DFT results

Al3BN2P2 in No. 156
functional: PBEsol
volume: 13 Å³ per atom

Zr4C3O in No. 166
functional: PBEsol
volume: 13 Å³ per atom

Y2O in No. 141
functional: PBEsol
volume: 19 Å³ per atom

zinc cyanamide in No. 166
functional: PBEsol
volume: 10 Å³ per atom
observed: ZnCN2 (I-42d): volume 13.16 Å³/atom (293 K, diffraction)